DFT results

r2SCAN+rVV10 gives IrSrPH (No. 156) an average volume per atom of 17 Å³/atom. r2SCAN gives CuLiO₂ (No. 12) an average volume per atom of 9 Å³/atom. Boltzmann equation in r2SCAN predicts that MoZnN₂ (No. 186) (temperature: 300) has an average lattice thermal conductivity at 300 K (r2SCAN) of 18.4 W/m·K, a mean relative phonon linewidth at 300 K (BTE, r2SCAN) of 1.4 % and a ratio of coherence conductivity κc to total lattice thermal conductivity κL at 300 K (BTE with the r2SCAN functional) of 1 %. In the lab, NbN (Fm-3m) shows a plasma energy of 9.15 eV (film, Drude-Lorentz fit to a published dielectric function). r2SCAN gives delta′-NbN (P63/mmc) a phonon contribution to the resistivity at T = 300 K along the best-conducting axis of 15.24 μΩ cm, a resistivity anisotropy ρ_max/ρ_min of 1.28, a Ziman resistivity ρe-ph at T = 77 K (r²SCAN) of 1.25 μΩ cm, a temperature coefficient of resistivity (TCR) due to electron-phonon scattering at 300 K, calculated with r2SCAN of 0.46 % per K, an electron transport lifetime τtr at 300 K (Drude model, r2SCAN) of 28.6 fs and a r2SCAN plasma frequency of 3.10 eV. r2SCAN predicts that InZrSc₂ (No. 123) has a net magnetization of 0.6 μB/atom. crystal optics for second-harmonic generation (r2SCAN's bands, shifted to HSE06's gap) gives V₂ZnTeO₈ (No. 81) (wavelength: 1064) a SHG walk-off angle (best PM direction, 1064 nm fundamental) of 3.9 deg, a double refraction for 1064 nm light of 0.125 and a minimum phase-matchable second-harmonic wavelength λSH of 337 nm. In the lab, Pb2MoO5 (C2/m) shows a formation enthalpy of -1274 kJ/mol (298.15 K, solution calorimetry). PBEsol gives lanarkite-type dilead molybdate a ΔHf of -1.7 eV/atom. PBE gives RhLuH₃ (No. 221) a net magnetization of 0.0 μB/atom. r2SCAN+rVV10 gives CuTh2Te6 (P21/m) a density ρ of 7.69 g/cm³, a formation energy with respect to competing phases of 8 meV/atom, an E_coh of 4.56 eV/atom and a Fermi-level density of states of 0.11 per eV per atom. r2SCAN gives Na2BaOsH6 (F-43m) a density ρ of 5.14 g/cm³, a formation energy with respect to competing phases of 22 meV/atom and an E_coh of 3.08 eV/atom. the learned potential PET-OMATPES, at its own relaxed structure and not DFT's predicts that SnNiAc₂ (No. 225) has a volume V after geometry optimisation with a machine-learned force field of 30.45 Å³/atom, an E_f (MLIP energies, MLIP-relaxed geometries) of -0.305 eV/atom and a machine-learned force field energy above the hull of competing phases at MLFF-optimised geometries of 282 meV/atom. HSE06 predicts that MgRbBr₃ (No. 194) has a theoretical direct gap Eg^dir of 5.23 eV. r2SCAN predicts that Li2BiInS4 (P2/m) has a high-frequency dielectric constant of 7.42, a frequency of the lowest-lying optical mode of 56 cm⁻¹, a frequency of the highest optical mode at the Γ point (LO–TO splitting included) of 353 cm⁻¹, a refractive index for light polarised along the slowest principal axis of 2.86 and a mean Born effective charge Z* of indium of 3.54 e. r2SCAN+rVV10 predicts that YAsS (Pnma) has a ΔHf of -1.8 eV/atom. r2SCAN+rVV10 gives AcSb₂O₄I (No. 12) an average volume per atom of 20 Å³/atom. linear response in PBEsol gives CoNbP₂ (No. 194) an electron-phonon coupling constant of 0.26. r2SCAN+rVV10 predicts that Sn₅SiO₁₂P₂ (No. 45) has an average volume per atom of 16 Å³/atom. r2SCAN, static, by perturbation theory predicts that monoclinic ferroelectric tin thiohypodiphosphate has a static powder d_eff of 15.57 pm/V and a maximum static SHG coefficient for parallel polarizations of 26.83 pm/V. r2SCAN+rVV10 predicts that Tl2HgI4 (I-42m) has a ΔHf of -0.6 eV/atom. r2SCAN predicts that NbHfB₄ (No. 71) has a degree of current spin polarization (negative when minority-spin dominated) of 0.0 %, a minimum directional plasma frequency of 6.11 eV, a largest plasma energy ħω_p along any direction of 7.00 eV, a resistivity–MFP product of 9.8 10⁻¹⁶ Ω m², a ρ0λ along the optimal transport axis of 9.1 10⁻¹⁶ Ω m² and a resistivity–mean free path product along the least favorable axis of 10.9 10⁻¹⁶ Ω m². r2SCAN gives TmB₂C₂ (No. 127) a density ρ of 7.28 g/cm³, a formation energy with respect to competing phases of -9 meV/atom and a Fermi-level density of states of 0.17 per eV per atom. r2SCAN+rVV10 predicts that Ta₃O₇F (No. 38) has a ΔHf of -3.1 eV/atom. r2SCAN+U gives CoNi₃O₄ (No. 139) a highest magnetic moment on any atom of 2.58 μB, a saturation magnetisation μ_0M_s of 0.00 T and an energy gain of the FM state over the most stable alternative spin configuration of -98 meV per magnetic atom. PBEsol predicts that VScSr₂O₆ (No. 12) has a density ρ of 5.08 g/cm³. r2SCAN gives AlIn₂ZnLa (No. 107) a density ρ of 6.58 g/cm³, a formation energy with respect to competing phases of 27 meV/atom and a Fermi-level density of states of 0.23 per eV per atom. r2SCAN+D3 predicts that antimony tribromide (No. 159) has an electron effective mass m* of 0.97 mₑ. r2SCAN+rVV10 predicts that MnBaSbF (No. 129) has a net magnetization of 0.0 μB/atom. PBEsol predicts that ZnCuGe (No. 216) (wavelength: 633, thickness: 10) has a color coordinate b* of -17, a CIELAB chroma of 18, a solar absorption efficiency of a flat surface of 28 %, a luminous transmittance in daylight (10 nm film) of 17 %, an energy width of the hyperbolic regime of 0.00 eV and a polarised reflectance contrast ΔR at 633 nm of 0 points. r2SCAN predicts that ZrGa3SiTe (P4/nmm) has an average volume per atom of 20 Å³/atom. GW (G0W0@r2SCAN) predicts that SrMg2N2 (P63/mmc) (start: r²SCAN) has a theoretical band gap Eg of 3.0 eV. r2SCAN gives AuLiF₂ (No. 166) an average volume per atom of 12 Å³/atom. HSE06 gives magnesium hexafluorosilicate (No. 148) a theoretical direct gap Eg^dir of 10.61 eV.